{"formula": "ordered In0.2Al0.8Sb", "sg": "I-4m2", "xc": "DFT-r2SCAN", "volume [Å³ per atom]": 31}
{"formula": "B2 RuGa", "sg": "Pm-3m", "xc": "revTPSS", "volume [Å³ per atom]": 13, "observed": "volume 13.64 Å³/atom (diffraction)"}